Compound & Symmetry & System & Functional & Remark & Result & expt. \\
\hline
AgAl & Cmcm & in the AgSn lattice & HSE06 & doubtful: it relaxed to a cell whose proportions differ from the given one's by over 8% & density of states within about 0.2 eV of the Fermi level 0.315 states/eV per atom; mean Fermi velocity 9.988 10⁵ m/s & - \\
Al$_4$BAs$_5$ & R3m & - & HISS & - & computed smallest direct gap 1.398 eV & - \\
KMgAuSe$_2$ & P2/c & - & PBEsol & - & mean electronic relative permittivity 5.301; long-wavelength refractive index (mean over directions) 2.303 & - \\
ScZn$_3$ & P6$_3$/mmc & in the TiZn$_3$ lattice & LDA & - & density of states within about 0.2 eV of the Fermi level 0.504 states/eV per atom & - \\
Ag3AsS4 & Pmn21 & - & HSE06 & - & volume 23.0 Å³/atom & volume 22.33 Å³/atom (diffraction) \\
Ca$_2$BiBr & R$\bar{3}$m & - & PET-OMat-S (machine-learned potential) & - & lowest optical phonon at the zone centre (negative if imaginary) 23.55 cm⁻¹ & - \\
NaScCdCl$_6$ & P3 & - & PBEsol & - & volume 21.0 Å³/atom & - \\
ordered CaAuP$_{0.5}$Sb$_{0.5}$ & P3m1 & at a pressure of 3 GPa & HSE06 & without LO-TO splitting & top optical phonon 239 cm-1 & - \\
Rb2SnBrI3 & Immm & - & r2SCAN & - & density 3.765 g/cm³; mean distance to the nearest neighbour 3.206 Å; lattice constant a 5.774 Å; lattice constant b 6.118 Å; lattice constant c 18.73 Å; mean distance from the Rb site to its 9 nearest neighbours 4.038 Å & - \\
alpha-nitrogen & Pa$\bar{3}$ & at a pressure of 1 GPa & LDA & doubtful: the result may have an error that comes from the set-up or the analysis & lowest optical phonon at the zone centre (negative if imaginary) -33.95 cm⁻¹ & - \\
LaYCN2O2 & P3m1 & at 10 GPa & HSE06 & - & lowest optical phonon at the zone centre (negative if imaginary) 104.5 cm⁻¹ & - \\
ordered Mg$_{0.75}$Zn$_{0.25}$Se & P$\bar{4}$3m & - & PBEsol & - & lowest optical phonon at the zone centre (negative if imaginary) 70.59 cm⁻¹; mean electronic relative permittivity 5.296; mean lattice thermal conductivity at 300 K 12.21 W/(m K); mean lattice thermal conductivity at 300 K with a single isotope of each element 12.81 W/(m K); long-wavelength refractive index (mean over directions) 2.301; birefringence (extraordinary less ordinary index) 0.000 & - \\
Al2SbAs & P4/mmm & -1.2% uniaxial strain along [110] & TM & doubtful & mean Fermi velocity 6.171 10⁵ m/s & - \\
ordered MgAsS$_2$Br$_{0.5}$Cl$_{0.5}$ & Cm & - & r2SCAN & - & hole mass (harmonic mean over directions) 2.119 m_e & - \\
CdAl$_4$As$_4$S & R3m & - & PET-OMat-S (machine-learned potential) & - & bulk modulus 63 GPa & - \\
ordered Sr$_2$SBr$_{0.5}$Cl$_{1.5}$ & Cm & - & PET-MAD-S 1.6 (machine-learned potential) & - & volume 31.1 Å³/atom & - \\
ZrNi$_2$Si$_2$ & I4/mmm & +2.4% biaxial strain in (001), no Poisson relaxation & TM & - & density of states within about 0.2 eV of the Fermi level 0.568 states/eV per atom; energy relative to the unstrained cell 17.37 meV/atom; mean in-plane stress, positive in tension 8.655 GPa & - \\
La$_2$Ir$_3$Ga & R$\bar{3}$m & - & r2SCAN & - & resistivity times mean free path, ρλ (along c) 23.33 10⁻¹⁶ Ω m² & - \\
NaLi$_2$LaP$_2$ & P$\bar{3}$m1 & - & PBEsol & - & bulk modulus 53 GPa & - \\
hexagonal CuAgK$_2$Te$_2$ & P$\bar{6}$m2 & - & r2SCAN & - & energy of formation -0.71 eV/atom & - \\
Ag2Zn2AlGaSe6 & P1 & - & HSE06 & without LO-TO splitting & top optical phonon 382 cm-1 & - \\
ZrNbGa$_2$Sb$_2$ & P4mm & - & r²SCAN+SOC & - & energy of formation -0.40 eV/atom & - \\
MgCdZn3Se5 & Imm2 & - & PBEsol+U & - & computed smallest direct gap 1.323 eV & - \\
LuMgNO & P4/mmm & +3% biaxial strain in the (110) plane & PBEsol & - & volume 12.3 Å³/atom & - \\